Simulation summary

Calculations on Cu₆SnWS₈ [P4̄m2, no. 115] with HSE06 yield a calculated electronic band gap of 0.58 eV.
With HSE06, we obtain for Ga₇Te₁₀ [R32, no. 155] a calculated electronic band gap of 1.59 eV.
With HSE06, we obtain for Ba7MgGa32O56 [C2] a calculated electronic band gap of 4.05 eV.
Calculations on NaSrHf₇O₁₆ [P1, no. 1] with PBE0 yield a calculated electronic band gap of 2.60 eV.
Calculations on RbAlH₂ [Cmcm, no. 63] with DD-RSH-CAM with spin-orbit coupling yield a calculated electronic band gap of 2.12 eV.
Calculations on HfZr₂Se₆ [P3̄m1, no. 164] with G0W0 with spin-orbit coupling yield a calculated electronic band gap of 1.12 eV.
With r²SCAN, we obtain for CrTa₃S₆ [P6₃22, no. 182] a calculated electronic band gap of 0.00 eV. In the lab, it shows a band gap of 0 eV (metallic, no gap).
With HSE06 with spin-orbit coupling, we obtain for Bi₄SiTe₇ [P3̄m1, no. 164] a calculated electronic band gap of 0.00 eV.
With HSE06, we obtain for In(SH)S [Pmn2₁, no. 31] a calculated electronic band gap of 1.95 eV.
Calculations on Na₂MgHfO₄ [P2/m, no. 10] with r²SCAN yield a calculated electronic band gap of 4.59 eV.
Calculations on ε-InSe with DD-RSH-CAM with spin-orbit coupling yield a calculated electronic band gap of 1.44 eV. As measured, InSe (P-6m2) has a band gap of 1.31 eV (4 K, near-band-edge photoluminescence peak).
Calculations on Na₂BaSi₂O₆ [P2₁, no. 4] with DD-r²SCANH with spin-orbit coupling yield a calculated electronic band gap of 8.31 eV.
Calculations on Ba₃SiS₅ [Pnma, no. 62] with r²SCAN+rVV10 yield a calculated electronic band gap of 3.21 eV.
Calculations on Zr₃InC [Pm3̄m, no. 221] with r²SCAN yield a calculated electronic band gap of 0.00 eV.
With DD-r²SCANH with spin-orbit coupling, we obtain for scheelite-type BaWO4 [I41/a] a calculated electronic band gap of 7.85 eV.
With HSE06, we obtain for CdAlAsSe [R3m, no. 160] a calculated electronic band gap of 2.02 eV.
With GGA-PBEsol, we obtain for WB₄ [P6₃/mmc, no. 194] a calculated electronic band gap of 0.00 eV.
With r²SCAN, we obtain for V₄GaGeC₂ [P6̄m2, no. 187] a calculated electronic band gap of 0.00 eV.
Calculations on yavapaiite-type BaTi(PO₄)₂ with HSE06 yield a calculated electronic band gap of 4.46 eV. Experiment gives BaTi(PO4)2 (phase not stated) a band gap of 3.8 eV (298 K).
With HSE06, we obtain for Cd₃Zn₁₂CoSe₁₆ [I4̄3m, no. 217] a calculated electronic band gap of 2.17 eV.
Calculations on Bi₁₂In₃WO₂₈ [P1, no. 1] with HSE06 yield a calculated electronic band gap of 1.00 eV.
With DD-r²SCANH with spin-orbit coupling, we obtain for Ga2GeS [I-42d] a calculated electronic band gap of 1.59 eV.
Calculations on La₃Ga₅O₁₂ [Ia3̄d, no. 230] with DD-RSH-CAM with spin-orbit coupling yield a calculated electronic band gap of 6.15 eV.
Calculations on SrCu₂GeSe₄ [Ama2, no. 40] with HSE06 yield a calculated electronic band gap of 1.71 eV.
With HSE06, we obtain for perovskite SrCeO₃ a calculated electronic band gap of 4.29 eV.
Calculations on Y15ScMo16O48 [Cm] with r²SCAN+U yield a calculated electronic band gap of 3.05 eV.
With HSE06, we obtain for YTeF [Cmcm] a calculated electronic band gap of 2.14 eV.
With HSE06, we obtain for Ac2InTe [Cmcm] a calculated electronic band gap of 0.00 eV.
Calculations on Sc₂SnS [R3̄m, no. 166] with HSE06 yield a calculated electronic band gap of 0.00 eV.
With HSE06, we obtain for ZrCd₇Sb₁₆ [C2, no. 5] a calculated electronic band gap of 0.00 eV.
Calculations on CdIn2GeN4 [Pmn21] with r²SCAN yield a calculated electronic band gap of 0.66 eV.
Calculations on SrPbO₃ [P1̄, no. 2] with HSE06 yield a calculated electronic band gap of 2.02 eV. Experiment gives SrPbO3 (Pnma) a band gap of 1.76 eV (optical).